{"formula": "BaEu2ZnO5", "sg": "No. 62", "expt.": "a = 7.179, b = 12.536, c = 5.791 Å (orthorhombic green phase (BaY2CuO5 type), (Pbnm setting, x-ray powder Rietveld refinement, on the paper's own axes)", "xc": "BLYP", "lattice constant a [Å]": 12.780, "lattice constant b [Å]": 5.894, "lattice constant c [Å]": 7.396}
{"formula": "Bi2Ge3O9", "sg": "No. 176", "xc": "SCAN", "isotropic shear modulus [GPa]": 34.2, "isotropic Young's modulus [GPa]": 84.1, "isotropic Poisson's ratio": 0.229, "elastic constant C11 [GPa]": 111, "elastic constant C12 [GPa]": 21.5, "elastic constant C13 [GPa]": 32.5}
{"formula": "rock-salt RbF", "sg": "Fm-3m", "expt.": "volume 22.43 Å³/atom (diffraction)", "xc": "r²SCAN+rVV10", "volume [Å³ per atom]": 21.8}
{"formula": "rock-salt BaO", "sg": "Fm-3m", "case": "on the r2SCAN+rVV10 structure", "expt.": "refractive index 1.98 (at 589.3 nm, 293 K)", "xc": "DFT-r2SCAN", "remark": "of the electrons alone, at long wavelengths", "refractive index": 1.97, "birefringence": 0.000}
{"formula": "InSb2Se4Br", "sg": "C2/m", "case": "on the r2SCAN+rVV10 structure", "expt.": "band gap 1.35 eV (UV-vis diffuse reflectance)", "xc": "PBE0", "calculated band gap [eV]": 2.18}
{"formula": "InNbO4", "sg": "P2/c", "xc": "BLYP", "elastic constant C33 [GPa]": 256, "elastic constant C44 [GPa]": 63.5, "elastic constant C66 [GPa]": 37.9}
{"formula": "beta-UO3", "sg": "P21", "expt.": "formation enthalpy -1220 kJ/mol (β)", "xc": "rVV10", "formation energy [eV per atom]": -3.18}
{"formula": "rock-salt sodium fluoride", "sg": "No. 225", "case": "at the r2SCAN geometry", "expt.": "refractive index 1.33 (visible light)", "xc": "r²SCAN with independent particles and HSE06's gap, at 589 nm", "refractive index": 1.33, "birefringence": 0.000}